crystal, space group, case, theory, remark, calculated band gap [eV], lab value
Cu3Au-type Pt3Sn, -, -, MS0, -, 0.00, -
Ga2 Hf1 Mg1 O6, "R3, rhombohedral", "+2.4% uniaxial strain along [11-20], other dimensions held", HSE06, -, 5.19, -
KLiBe2As2, P-3m1, -, HSE06, -, 1.98, -
SrZn2P2, P-3m1, -, HSE06, -, 1.49, "optical gap 1.7 eV (an indirect gap, at an unstated temperature, from a diffuse-reflectance Tauc plot, on a powder)"
MgHfZrIn3, I4/mmm, -, HSE06, -, 0.00, -
WPd2In, P4/mmm, -, HSE06, -, 0.00, -
Al4 Fe1 Ti3, "P4/mmm, tetragonal", on the lattice of Mn3FeAl4, HSE06, doubtful: it relaxed to a cell whose proportions differ from the given one's by over 8%, 0.00, -
Cd1 Pb2 Se3, "P-3m1, trigonal", -, HISS+SOC, -, 0.76, -
K2TeSOF4, Cm, on the lattice of Rb2TeSOF4, WC, -, 1.99, -
Mg1 Pb2 Sn1 Te4, "P2/m, monoclinic", -, PBEsol, doubtful: the gap is so narrow that the bands may be crossed or inverted, 0.02, -
Al1 Cu1 Sm2, "P4/mmm, tetragonal", -, r2SCAN, -, 0.00, -
Al4 In1 N5, "R-3m, rhombohedral", -, HSE06, -, 4.25, "Al0.8In0.2N (alloy, P63mc): band gap 4.24 eV (film, along c, 300 K, spectroscopic ellipsometry)"
3R-indium monoselenide, -, at 1.5 GPa, GW (G0W0 from PBEsol), -, 1.03, "InSe (γ, R3m) at ambient pressure: band gap 1.25 eV (single crystal, 298 K, PL peak energy, exfoliated multilayer flake about 20 nm thick, photoluminescence)"
Nb3P2, P4/mbm, -, AM05, -, 0.00, -
N1 P2 W3, "R32, rhombohedral", -, HSE06, -, 0.00, -
Ca1 Li1 Ni2 Zn2, "P-3m1, trigonal", -, HSE03, -, 0.00, -
Ag1 In2 Zn1, "P4mm, tetragonal", -, r2SCAN+SOC, -, 0.00, -
Li1 O2 Rb1 Zn1, "I-4m2, tetragonal", -, B3PW91, -, 4.18, -
Ta2Hf2MoP5, P-6m2, -, PBEsol, -, 0.00, -
Al2 As5 Ga1 In2, "R3m, rhombohedral", -, MVS, -, 1.61, -
Ga3 Ni1 Pt2 Y3, "P-62m, hexagonal", -, HSEsol+SOC, -, 0.00, -
Pb4 Se3 Te1, "C2/m, monoclinic", -, HSEsol, -, 0.69, -
gallium niobate, "Pnc2, orthorhombic", -, r2SCAN, -, 3.61, -
Cd4 O8 Si1 Sn1, "I-4, tetragonal", -, HSE06, -, 2.62, -
wurtzite SiGe, "P63mc, hexagonal", "+2.4% biaxial strain in the (0001) plane, other dimensions held", r2SCAN, -, 0.39, "Si0.5Ge0.5 (alloy, amorphous): optical gap 1.43 eV (film, hydrogenated a-Si,Ge:H, about 50 at.% Ge, magnetron sputtered, Tauc plot)"
Mg1 Pb4 S5, "R-3m, rhombohedral", on the lattice of Pb4CdS5, r2SCAN, -, 0.75, -
Ba1 Cd2 La1 Zn2, "P-3m1, trigonal", -, HSE06, -, 0.00, -
Fe1 In1 Rh2, "P4/mmm, tetragonal", at 3 GPa, HSE06, -, 0.00, -
chalcopyrite zinc germanium arsenide, -, -, GW (G0W0 from HSE06), -, 1.29, "band gap 1.15 eV (chalcopyrite, 300 K)"
S2 Se2 Sn1 Zr1, "Imm2, orthorhombic", -, PBE0, -, 1.34, -
Cu1 K1 S1, "Pnma, orthorhombic", -, B3PW91, -, 3.42, -
As2 B3 Ga1 Sb2, "Cm, monoclinic", -, PBEsol, -, 0.00, -